DFT results

Compound  Space group  Case  Functional  Result  measured
tin hypothiodiphosphate  R-3  -  r2SCAN+rVV10  V/N 24.1 A^3/atom  Sn2P2S6 (P21/c): volume 22.66 Å³/atom (diffraction)
Ca4ZnO5  C2/m  carriers: both  HSE06  HSE06 minimum same-k energy spacing from the lowest conduction band to the next near the conduction band minimum (up to 5 eV) 1.71 eV; hole mass mh along the lowest-mass direction with the HSE06 hybrid functional 1.44 m₀; maximum effective mass of holes over all directions with the HSE06 hybrid functional 11.34 m₀; assured DOS mass md* for holes from HSE06 6.05 m₀; valence-band Nv*K* at the HSE06 level 3.1; assured p-type complexity factor at the HSE06 level 3.1  -